DFT results

DFT (r2SCAN) run on Si3C [C2/m] finished: lattice constant a = 11.60 Å, lattice constant b = 3.423 Å, lattice constant c = 6.152 Å, β of the conventional cell = 100.4 °
DFT-PBE run on ZrTaAlC [P-3m1, #164] finished: lattice constant a = 3.210 Å, lattice constant c = 14.23 Å
DFT (r2SCAN) run on Pb3SnSeTe3 [P4/mmm], Bi substituting for Se, 1 in 4 finished: lattice constant a = 4.543 Å, lattice constant c = 12.84 Å, mean distance from the doped site to its 6 nearest neighbours = 3.213 Å, change in volume per atom = 0.458 %
DFT-PBEsol run on SnGe [P3m1, #156], Bi_Sn (next to 4 Sn), 1 out of 12 finished: lattice constant a = 4.340 Å, lattice constant c = 10.72 Å, mean distance from the doped site to its 4 nearest neighbours = 2.887 Å, change in volume per atom = 1.543 %
PBE+D3(BJ) run on Hf3ZrSe8 [P2/m], Sb substituting for Se (site 3 of 4), 1 in 16 finished: lattice constant a = 6.450 Å, lattice constant b = 3.705 Å, lattice constant c = 12.20 Å, mean distance from the doped site to its 3 nearest neighbours = 2.913 Å, change in volume per atom = -0.068 %
PBE+D3(BJ) run on ZrSeTe [P-6m2, #187] finished: lattice constant a = 3.748 Å, lattice constant c = 13.16 Å
DFT (r2SCAN) run on InGa6As2Sb5 [R3m] finished: lattice constant a = 4.291 Å, lattice constant c = 73.55 Å
DFT-PBE run on TaNbO5 [Pmm2, #25], Ti_Nb (site 1 of 2), 1 out of 4 finished: lattice constant a = 3.848 Å, lattice constant b = 7.491 Å, lattice constant c = 6.220 Å, mean distance from the doped site to its 5 nearest neighbours = 1.982 Å, change in volume per atom = 0.197 %
PBE+D3(BJ) run on WMoTe4 [Pmn21, #31] finished: lattice constant a = 3.485 Å, lattice constant b = 6.297 Å, lattice constant c = 13.38 Å, density = 8.937 g/cm³, mean distance to the nearest neighbour = 2.737 Å, mean spacing of the layers = 6.691 Å
DFT-PBE run on perovskite yttrium chromite (remark: not the ground state) finished: lattice constant a = 5.582 Å, lattice constant b = 7.591 Å, lattice constant c = 5.268 Å, density = 5.621 g/cm³, mean distance to the nearest neighbour = 2.048 Å, shortest distance between two atoms = 1.997 Å [observed: a = 5.522, b = 7.547, c = 5.252 Å (orthorhombic distorted perovskite, 300 K, Pnma setting, powder X-ray diffraction, on the paper's own axes), density 5780 kg/m³, or 5.78 g/cm³]
DFT-PBE run on RuRhCo2 [P4/mmm, #123] finished: lattice constant a = 2.628 Å, lattice constant c = 7.182 Å, density = 10.77 g/cm³, mean distance to the nearest neighbour = 2.576 Å, shortest distance between two atoms = 2.567 Å
DFT-PBE run on MoSi2C3 [P3m1, #156] finished: lattice constant a = 3.108 Å, lattice constant c = 8.096 Å
DFT-PBEsol run on K2MnV2O7 [P-421m, #113] finished: lattice constant a = 8.536 Å, lattice constant c = 5.516 Å [observed: a = 8.609, c = 5.537 Å (single crystal, single-crystal X-ray diffraction)]
rev-vdW-DF2 run on MoO3-II [P21/m], N substituting for O (2-fold site), 16.7% N finished: lattice constant a = 3.960 Å, lattice constant b = 3.725 Å, lattice constant c = 7.241 Å, mean distance from the doped site to its nearest neighbour = 1.833 Å, change in volume per atom = 1.774 %
DFT (r2SCAN) run on CsAl3 [F222, #22] finished: lattice constant a = 9.234 Å, lattice constant b = 9.237 Å, lattice constant c = 15.77 Å
DFT-PBE run on ScGaS3, 2D sheet finished: lattice constant a = 3.745 Å, height between the outermost atoms = 6.050 Å
DFT-PBEsol run on GaAl3N4 [P-43m], Zn substituting for Al, 1 in 12 finished: lattice constant a = 4.419 Å, mean distance from the doped site to its 4 nearest neighbours = 2.002 Å, change in volume per atom = 0.823 %
DFT (r2SCAN) run on CuTaS3 [Pnma, #62] finished: lattice constant a = 9.552 Å, lattice constant b = 3.514 Å, lattice constant c = 11.89 Å [observed: a = 9.49, b = 3.53, c = 11.82 Å (diffraction, on the paper's own axes)]
DFT-PBE run on orthorhombic lanthanum tantalate, N_O (site 3 of 4), 1 out of 16 finished: lattice constant a = 3.984 Å, lattice constant b = 14.85 Å, lattice constant c = 5.685 Å, mean distance from the doped site to its nearest neighbour = 2.068 Å, change in volume per atom = -0.205 %
DFT-PBEsol run on Ga2CS [Cm, #8], Cd_Ga (3-fold site), +3.6% biaxial strain in the (10-10) plane (indexed on the ordered cell), 1 in 16 finished: lattice constant a = 5.994 Å, lattice constant b = 3.625 Å, lattice constant c = 6.355 Å, mean distance from the doped site to its 3 nearest neighbours = 2.250 Å, change in volume per atom = 0.421 %
DFT-PBEsol run on Mg4SSeTe2 [Amm2], N substituting for S, 1 in 4 finished: lattice constant a = 8.342 Å, lattice constant b = 8.609 Å, lattice constant c = 12.23 Å, mean distance from the doped site to its 4 nearest neighbours = 2.033 Å, change in volume per atom = -3.736 %
DFT (r2SCAN) run on Ta2Mo [Fmmm, #69] finished: lattice constant a = 3.224 Å, lattice constant b = 4.743 Å, lattice constant c = 13.51 Å, density = 14.72 g/cm³, mean distance to the nearest neighbour = 2.718 Å, mean distance from Ta to its 8 nearest neighbours = 2.831 Å
DFT-PBE run on tetragonal barium titanate [P4mm, #99], at a (001) biaxial strain of -2.4% finished: lattice constant a = 3.900 Å, lattice constant c = 4.424 Å [observed: unstrained BaTiO3 (tetragonal perovskite, P4mm): a = 3.992, c = 4.036 Å (298 K)]
DFT-PBE run on hexagonal YPdAl [P-62m] finished: lattice constant a = 7.173 Å, lattice constant c = 4.065 Å, density = 6.113 g/cm³, mean distance to the nearest neighbour = 2.788 Å, shortest distance between two atoms = 2.651 Å [observed: a = 7.22, c = 3.943 Å (300 K, X-ray powder diffraction)]